First-principles data

DFT-PBEsol gives CsMnAs in P4/nmm a volume of 34.8 Å³ per atom.
DFT-PBE gives PtSiZr in Pnma, No. 62 ([001]–[010] shear strain: +5.4%) a calculated band gap of 0.00 eV.
When O2Si (C2/c) is measured, the volume is 17.22 Å³/atom (diffraction). DFT-PBE predicts that O₂Si in C2/c, No. 15 has a volume of 15.5 Å³ per atom.
In the lab, AuBe (P213) shows a volume of 12.71 Å³/atom (diffraction). PET-OMat-S (machine-learned potential) predicts that AuBe in R-3m has a volume of 13.7 Å³ per atom.